DFT results

* tetragonal KHF₂: vdW-DF-cx formation energy -2.34 eV/atom; vs measured: formation enthalpy = -927.7 kJ/mol (298.15 K)
* zircon-type YAsO₄, geometry optimized with r2SCAN: DD-RSH-CAM with spin-orbit coupling calculated band gap 8.15 eV
* tetragonal SrC₂ [I4/mmm, tetragonal]: HSE lattice constant a 4.110 Å; vs measured: a = 4.11 Å
* copper metaborate CuB₂O₄: revPBE+D3 static dielectric constant 7.7; vs measured: static permittivity = 5.3 (tetragonal, ceramic, 293 K, terahertz time domain spectroscopy)
* ottemannite Sn₂S₃: r2SCAN+D4 volume 24.3 Å³/atom; vs measured: volume = 23.34 Å³/atom (diffraction)
* zincblende HgSe [F4̄3m, cubic]: BEEF-vdW lattice constant a 6.340 Å; vs measured: a = 6.08 Å (zincblende)
* C-type Sc₂O₃: revPBE+D3 lattice constant a 9.825 Å; vs measured: a = 9.81 Å (diffraction)
* Rb₂ZrF₆ [P3̄m1, trigonal]: GGA-PBE highest phonon at Γ with LO-TO splitting 553 cm⁻¹
* cubic BAs [F-43m]: r²SCAN elastic constant C33 287 GPa
* matlockite-type BiOI: HSE06+D3 (remark: the highest polar mode's) TO phonon at Γ 462 cm⁻¹
* perovskite KZnF₃: BLYP electronic permittivity 2.35; vs measured: electronic permittivity = 2.17 (single crystal, infrared reflectivity at room temperature)
* La10OSe14 [I41/acd]: PBE0 calculated band gap 2.97 eV
* antifluorite Be2B [Fm-3m]: HSE06+D3 elastic constant C33 270 GPa, elastic constant C44 142 GPa, elastic constant C66 142 GPa
* TbB₄ [P4/mbm, tetragonal]: RPBE bulk modulus 172 GPa; vs measured: bulk modulus = 176.1 GPa (powder, 295 K, diamond-cell XRD to 10 GPa)
* KTaO₃ [Pm3̄m, cubic]: vdW-DF2 bulk modulus 178 GPa; vs measured: bulk modulus = 235 GPa (cubic perovskite, adiabatic)
* Ca₄LaO(BO₃)₃ [Cm, monoclinic]: BLYP lattice constant a 8.276 Å, lattice constant b 16.382 Å, lattice constant c 3.681 Å, cell angle β 101.39 degrees; vs measured: a = 8.168, b = 16.081, c = 3.63 Å (X-ray diffraction, on the paper's own axes)